We ran r²SCAN+U on Ba3CoSb2O9 (P-3m1, No. 164) and found that its volume is 13.7 Å³ per atom. Measurements on Ba3CoSb2O9 (P63/mmc) find a volume of 14.29 Å³/atom (diffraction).
When CsAuBr2Cl (I4/mmm, No. 139) is calculated with r²SCAN+rVV10 shifted to the HSE06 gap, the onset of direct absorption at 10 per μm is 0.85 eV and the efficiency of an ideal solar cell 0.5 μm thick by direct absorption is 24.1 %.
When the Mg-Ag-Ga compound MgAgGa2 (C2/c, No. 15) is calculated with r2SCAN, the mean Bader charge (Mg) is 1.54 e, the mean Bader charge (Ag) is -0.87 e and the mean Bader charge (Ga) is -0.33 e.
When Sc4Te5S (C2/m) is calculated with r²SCAN+rVV10, the plasma frequency is 1.49 eV, the rms Fermi velocity is 3.49 ×10⁵ m/s, the resistivity times mean free path is 82.1 ×10⁻¹⁶ Ω m², the lowest plasma frequency is 1.21 eV, the highest plasma frequency is 1.80 eV and the resistivity times mean free path along best axis is 61.7 ×10⁻¹⁶ Ω m².
When AgCdMnCl6 (P-31c) is calculated with r²SCAN+U, the states at the Fermi level per eV per atom of its element (Ag 4d) is 0.42, the states at the Fermi level per eV per atom of its element (Cd 4d) is 0.006, the states at the Fermi level per eV per atom of its element (Mn 3d) is 0.41 and the states at the Fermi level per eV per atom of its element (Cl 3p) is 0.23.
We ran r2SCAN on hafnium nitride (Hf4N) (Pm-3m, No. 221) and found that its shear modulus is 85.5 GPa, its Young's modulus is 216 GPa, its Poisson ratio is 0.26, its density is 13.3 g/cm³, its hydrostatic bulk modulus is 153 GPa and its universal anisotropy index is 0.23.
We ran r2SCAN on dysprosium rhodium silicide (Dy2Rh3Si5) (C2/c, No. 15) and found that its energy of formation is -1.04 eV per atom.
We ran r²SCAN+rVV10 on cadmium indium bromide (CdInBr3) (Pnma, No. 62) and found that its electrons per atom (filled shells, Cd 4d) is 10, its band centre from the valence band top (filled shells, Cd 4d) is -8.35 eV, its electrons per atom (filled shells, In 5s) is 1.9, its band centre from the valence band top (filled shells, In 5s) is -2.54 eV, its electrons per atom (filled shells, In 5p) is 0.9 and its electrons per atom (filled shells, Br 4p) is 5.5.